| Crystal | Space group | System | Functional | Remark | Highest Γ-point phonon frequency [cm-1] | experiment |
|---|---|---|---|---|---|---|
| cubic intermetallic W3Ir | Pm-3n | with the lattice vectors of Cr3Ir | SevenNet-0 (machine-learned potential) | without LO-TO splitting | 304 | - |
| rhombohedral BaO3Sb | R-3 | - | PBEsol | without LO-TO splitting | 568 | BaO3Sb (breathing-distorted cubic perovskite, Fm-3m): highest zone-centre phonon 672 cm⁻¹ (powder, Raman scattering) |
| rhombohedral InGa5AlSb7 (indium gallium aluminum antimonide) | R3m | - | PBEsol | without LO-TO splitting | 318 | - |
| orthorhombic Sc2NiAs (scandium nickel arsenide) | Amm2 | - | PET-OMat-S (machine-learned potential) | without LO-TO splitting | 250 | - |
| orthorhombic Ag2CdGeS2Se2 | Fmm2 | - | WC | without LO-TO splitting | 343 | - |
| hexagonal intermetallic AlLaSn | P63/mmc | - | SevenNet-0 (machine-learned potential) | without LO-TO splitting | 291 | - |
| tetragonal Rh2AgGe (rhodium silver germanide) | P4/mmm | - | r2SCAN | without LO-TO splitting | 266 | - |
| hexagonal tungsten(III) oxide | P63/mmc | - | r2SCAN+D3(BJ) | without LO-TO splitting | 694 | - |